First-principles data

When ordered WSe1.5Te0.5 (Imm2, no. 44) is calculated with PBE (remark: doubtful: it includes the strain energy of another functional's geometry), the formation energy from the elements is -0.4 eV atom⁻¹. When copper(II) selenide (CuSe) (Fm-3m, no. 225) is calculated with revPBE (remark: doubtful: it includes the strain energy of another functional's geometry), the formation energy from the elements is 0.0 eV atom⁻¹. In the lab, CuSe (P63/mmc) shows a formation enthalpy of -39.6 kJ/mol, or -0.205 eV per atom (at 298 K, by calorimetry). We ran SevenNet-0 (machine-learned potential) on Ga2Pt8Te (P4/mmm, no. 123) and found that its formation energy from the elements is -0.3 eV atom⁻¹. When HfFeGe (P-62m) is calculated with PBE (remark: doubtful: it includes the strain energy of another functional's geometry), the formation energy from the elements is -0.5 eV atom⁻¹. We ran r2SCAN on GeZrO3 (P4mm, no. 99) and found that its formation energy from the elements is -2.4 eV atom⁻¹. We ran PBE on Zn6SSe4Te (P3m1, no. 156) and found that its formation energy from the elements is -0.7 eV atom⁻¹. When NbSiC2 (P-3m1, no. 164) is calculated with PBEsol, the formation energy from the elements is 0.1 eV atom⁻¹. When GeSnSeTe (R3m, no. 160) is calculated with LDA (remark: doubtful: it includes the strain energy of another functional's geometry), the formation energy from the elements is -0.2 eV atom⁻¹. We ran r2SCAN on LuBiAl2O6 (P4/mmm) and found that its formation energy from the elements is -2.8 eV atom⁻¹. We ran PBE on Fe2BiLaO6 (R32, no. 155) (ferromagnetic order) (remark: doubtful: it includes the strain energy of another functional's geometry) and found that its formation energy from the elements is -1.8 eV atom⁻¹. When LuYO3 (P3m1, no. 156) is calculated with PBEsol, the formation energy from the elements is -3.7 eV atom⁻¹. When ordered Sn0.1Si0.9 (R3m, no. 160) is calculated with RPBE (remark: doubtful: it includes the strain energy of another functional's geometry), the formation energy from the elements is 0.1 eV atom⁻¹. When PbSnSeTe (P4/mmm, no. 123) is calculated with PBE, the formation energy from the elements is -0.4 eV atom⁻¹. We ran MACE-MPA-0 (machine-learned potential) on ReFePdNi5 (P4/mmm) and found that its formation energy from the elements is 0.0 eV atom⁻¹. We ran AM05 on NbInO2S2 (Cmmm, no. 65) (remark: doubtful: it includes the strain energy of another functional's geometry) and found that its formation energy from the elements is -1.3 eV atom⁻¹. We ran PBE on BiPb2ScO6 (Imm2, no. 44) and found that its formation energy from the elements is -1.6 eV atom⁻¹. We ran PBE+D3(BJ) on ordered Ga0.5Al1.5O3 (R32, no. 155) (remark: doubtful: it includes the strain energy of another functional's geometry) and found that its formation energy from the elements is -2.7 eV atom⁻¹. We ran MACE-MPA-0 (machine-learned potential) on NaRbH2O2 (Pm, no. 6) and found that its formation energy from the elements is -1.4 eV atom⁻¹. When HfAl2CaO6 (Pmma, no. 51) (Pmma site ordering, fraction of unlike pairs = 67%) is calculated with PBEsol, the formation energy from the elements is -3.2 eV atom⁻¹. We ran PBE on Ni9Sn2Sb (I4/mmm) and found that its formation energy from the elements is -0.2 eV atom⁻¹. When VNbC (P3m1, no. 156) is calculated with LDA, the formation energy from the elements is -0.5 eV atom⁻¹. We ran TPSS on Al2TeSe (P4/mmm) and found that its formation energy from the elements is 0.0 eV atom⁻¹. We ran vdW-DF-C09 on GaB3N2Sb2 (R3m, no. 160) (remark: doubtful: it includes the strain energy of another functional's geometry) and found that its formation energy from the elements is 0.2 eV atom⁻¹. When NbVO4 (Cmmm, no. 65) is calculated with r2SCAN (remark: doubtful: it includes the strain energy of another functional's geometry), the formation energy from the elements is -2.8 eV atom⁻¹. When Mn2GaAlSn2 (P4mm) is calculated with MACE-MPA-0 (machine-learned potential), the formation energy from the elements is -0.1 eV atom⁻¹. When BiLi3S3 (R3c, no. 161) is calculated with PBEsol, the formation energy from the elements is -1.0 eV atom⁻¹. When NbZrSrKO6 (P4/nmm, no. 129) is calculated with r2SCAN, the formation energy from the elements is -3.2 eV atom⁻¹. When L11 PtCu is calculated with PET-OMat-S (machine-learned potential), the formation energy from the elements is -0.2 eV atom⁻¹. When Al2GaSc3N6 (Cm, no. 8) is calculated with PBE (remark: doubtful: it includes the strain energy of another functional's geometry), the formation energy from the elements is -1.3 eV atom⁻¹. When Cu2Na2TeO6 (C2/m, no. 12) is calculated with SevenNet-0 (machine-learned potential), the formation energy from the elements is -1.1 eV atom⁻¹. We ran PBE on Ge3Si3N8 (Pm) (remark: doubtful: it includes the strain energy of another functional's geometry) and found that its formation energy from the elements is -0.6 eV atom⁻¹. We ran PBEsol on VRh3 (Pm-3m) and found that its formation energy from the elements is -0.4 eV atom⁻¹.